How well do first-principles methods describe A15 V3As (Pm-3n)?

Band gap. Experiment gives 0 eV (A15, a metal, no gap). Calculations give 0.00 eV with DFT-PBEsol, 0.00 eV with r2SCAN+SOC, 0.00 eV with DFT-PBE, 0.00 eV with HSEsol, 0.00 eV with mBEEF, 0.00 eV with rSCAN, 0.00 eV with DFT-HSE06, 0.00 eV with optB88-vdW, 0.00 eV with revTPSS, 0.00 eV with DFT (LDA), 0.00 eV with MS1, 0.00 eV with rev-vdW-DF2, 0.00 eV with DFT-r2SCAN and 0.00 eV with B3LYP.

Superconducting temperature. Experiment gives 0.2 K (A15, highest reported, composition may deviate from 3:1). Calculations give 0.6 K with isotropic Eliashberg theory in r2SCAN and 0.8 K with anisotropic Eliashberg theory in r2SCAN.

Lattice constant a. Measurements give 4.75 Å (powder). Calculations give 4.733 Å with DFT-PBE, 4.676 Å with DFT-PBEsol and 4.704 Å with DFT-r2SCAN.